[r²SCAN+SOC] BaZn2P2 (I4/mmm), (100) surface, 4.0 Å film: calculated E_g^dir = 1.552 eV
[MACE-MPA-0 (machine-learned potential)] lutetium monosulfide (P6₃/mmc, no. 194), (10-10) face, 18.8 Å film: surface energy σ = 0.83 J/m²
[MACE-MPA-0 (machine-learned potential)] Co₃Si (P6₃/mmc, no. 194), (0001) face, 5.9 Å film: surface energy σ = 2.07 J/m²
[PBEsol] zinc blende gallium(III) nitride (F-43m, no. 216), (110) face, 6.4 Å film: conduction band minimum below the vacuum level = 4.20 eV [expt.: GaN (P63mc): electron affinity = 4.1 eV (n-type)]
[revPBE] body-centered cubic barium metal: atomic volume = 58.2 Å³/atom [expt.: volume = 62.50 Å³/atom (5 K, diffraction)]
[SCAN] Ti₄Ta₂MoWSi₈ (Amm2, no. 38) (remark: doubtful: it includes the strain energy of another functional's geometry): formation energy per atom = -0.33 eV atom⁻¹
[r²SCAN] YBi₂O₄Cl (P4/mmm, no. 123), I-on-Cl substitution, 1 in 4: lattice constant a = 3.878 Å, c = 9.181 Å, ⟨d⟩ from the doped site to its 20 NNs = 3.660 Å, volumetric strain based on volume per atom = 3.062 %
[r²SCAN] NiCoO2 (R-3m), (11-20) surface, 4.2 Å film (remark: doubtful: it includes the strain energy of another functional's geometry): surface energy σ = 1.78 J/m²
[HSE06@PBE] TlGaSe2 (I4/mcm), (100) surface, 11.7 Å film: calculated bandgap = 1.04 eV [expt.: bulk TlGaSe2 (monoclinic, C2/c): band gap = 1.95 eV (indirect)]
[r²SCAN] Hf₆O (P-31c, no. 163), neutral interstitial H, 42-atom cell, Hf-rich: formation enthalpy = -0.28 eV
[PBEsol] MoRu (P-6m2, no. 187), (11-20) face, 4.1 Å film: mean density of states in a window of roughly ±0.2 eV centred on E_F = 1.319 states/eV per atom
[HSE06] In₆SbAs₂P₃ (P31m, no. 157), (10-10) face, 6.5 Å film: calculated bandgap = 1.51 eV
[PBE] GaAlO₃ (R-3, no. 148), (0001) face, 13.3 Å film: ionisation energy = 6.62 eV
[vdW-DF-cx] Sb₄AsTe₄Br (Cm, no. 8), two-dimensional crystal, 2 layers (remark: doubtful): ionisation energy = 5.17 eV
[HSE06@PBE] β-silicon nitride: calculated E_g^dir = 5.917 eV [expt.: Si3N4 (cubic spinel, Fd-3m): band gap = 4.8 eV (powder, soft X-ray absorption and emission spectroscopy)]
[PET-OMat-S (machine-learned potential)] SnGeS₃Se (P1, no. 1), Br-on-S substitution (site 1 of 3), 1 in 18: ΔE_sub = 0.02 eV
[PBE] fcc cobalt, (111) face, 12.0 Å film: total magnetic moment per atom = 1.64 Bohr magnetons per atom
[r²SCAN] Sr₂H₃I (P-3m1, no. 164), (11-20) face, 6.4 Å film: ionisation energy = 4.09 eV
[LAK] Fe₃Ni₂ (C2/m, no. 12): mean density of states in a window of roughly ±0.4 eV centred on E_F = 0.778 states/eV per atom, spin polarization near the Fermi level = -67.76 %, largest local spin magnetic moment μ_spin = 2.924 μB [expt.: Fe0.6Ni0.4 (alloy, Fm-3m): ordered moment = 2.44 μB (polycrystal, for Fe, 298 K, disordered, neutron scattering)]
[PBE] Ge₃Si₇ (Cm, no. 8): calculated largest eigenvalue gap in the neighborhood of the Fermi level = 0.609 eV, calculated energy of the lowest unoccupied state relative to the highest occupied state = 0.609 eV [expt.: Si0.70Ge0.30 (alloy, amorphous): optical gap = 1.5 eV (film, hydrogenated (a-Si1-xGex:H))]
[PBE] AuCu₂ (P-3m1, no. 164), (11-20) face, 5.6 Å film: surface energy σ = 1.11 J/m²
[PBEsol] aluminum monosulfide, Cd-on-Al substitution in a sheet, 1 in 18: largest local spin magnetic moment μ_spin = 0.090 μB
[r²SCAN] KNa₂BN₂ (I4/mmm, no. 139), Cu-on-Na substitution, 1 in 10: ΔE_sub = 1.40 eV
[MACE-MPA-0 (machine-learned potential)] Hf₄C₃N (Pm-3m, no. 221), neutral Hf self-interstitial, 32-atom cell, from the pure elements: formation enthalpy = 10.91 eV